Relaxed structures from a DFT study of As on B's site in BN (P63/mmc)

They can include metastable forms and reference structures, such as a clean host or a free molecule. Learned potentials proposed many of the starting structures, and made any amorphous part.

A periodic cell (AsB47N48, charge -1, atomic moments summing to 0.6 μB), relaxed in r2SCAN+rVV10 with forces of up to 0.67 eV/Å left:
96
Lattice="3.7508 -6.4965 6.5286 -7.5016 0 6.5286 -5.001 -8.662 0" pbc="T T T"
B -3.773 -5.013 1.139
N -2.522 -5.769 1.361
B -1.272 -5.056 1.538
N -3.758 -3.607 1.496
N -2.521 -1.459 1.535
B -1.276 -0.736 1.542
B -3.732 -9.402 1.614
N -3.662 -7.98 1.604
N -1.258 -3.612 1.582
B -2.512 -2.896 1.556
B -0.007 -2.887 1.644
N -0.006 -1.444 1.642
As -5.047 -7.178 2.456
B -3.744 -12.262 4.908
N -5.009 -11.545 4.863
B -7.503 -10.102 4.925
N -8.752 -9.382 4.9
N -1.252 -9.387 4.931
B -8.754 -7.935 4.924
B -1.254 -7.948 4.925
N -0.004 -7.221 4.863
B 0.005 -5.775 4.881
N -1.253 -5.053 4.894
N 1.249 -5.053 4.908
B -6.25 -3.614 4.935
B -3.753 -3.612 4.948
B -1.252 -3.607 4.878
N -5.001 -2.889 4.916
N -2.505 -2.886 4.894
B -5.004 -1.443 4.887
N -2.52 -11.541 4.989
B -5.006 -10.104 4.957
B -2.51 -10.115 4.952
N -6.255 -9.381 5.012
N -3.761 -9.375 4.995
N -7.492 -7.218 4.984
N -2.506 -7.218 5.019
B -7.498 -5.773 4.961
B -2.5 -5.773 4.994
N -6.246 -5.054 5.044
B -6.244 -7.938 5.114
B -3.757 -7.94 5.134
N -3.751 -5.052 5.059
B -4.999 -5.777 5.167
N -4.999 -7.215 5.339
B -1.251 -12.261 5.464
N -1.256 -12.054 7.108
B -2.492 -11.498 7.656
B -3.795 -13.718 7.904
N -3.742 -12.261 7.852
N -2.599 -14.473 7.993
N -2.51 -10.098 8.045
B -9.975 -7.221 7.996
N -0.04 -5.779 7.997
N -6.247 -12.273 8.135
B -4.988 -11.553 8.057
N -9.988 -10.128 8.125
B -8.744 -9.39 8.132
B -1.257 -9.381 8.07
N -8.726 -7.945 8.059
B -0.016 -7.221 8.077
B -1.272 -5.054 8.117
B -7.498 -11.555 8.198
N -7.497 -10.112 8.184
N -5 -10.111 8.156
B -6.248 -9.389 8.2
B -3.753 -9.385 8.177
N -6.248 -7.945 8.236
N -1.262 -7.942 8.163
B -7.492 -7.221 8.155
B -2.509 -7.22 8.226
N -7.515 -5.777 8.172
N -2.514 -5.778 8.224
B -6.265 -5.053 8.235
N -6.256 -3.611 8.211
N -3.747 -3.618 8.221
B -4.995 -2.902 8.2
N -3.755 -7.943 8.271
B -5.003 -7.219 8.269
N -5.013 -5.775 8.283
B -3.761 -5.056 8.263
N -6.247 -9.384 11.34
B -6.258 -12.266 11.437
N -4.99 -11.552 11.382
B -7.498 -10.122 11.42
B -4.999 -10.109 11.369
N -3.746 -9.388 11.392
B -6.249 -7.942 11.362
B -3.75 -7.941 11.393
N -5 -7.221 11.382
N -2.5 -7.221 11.408
B -7.519 -14.429 11.489
N -6.249 -13.717 11.46
N -7.484 -11.544 11.51
B -4.984 -5.768 11.477
N -8.752 -13.728 11.59
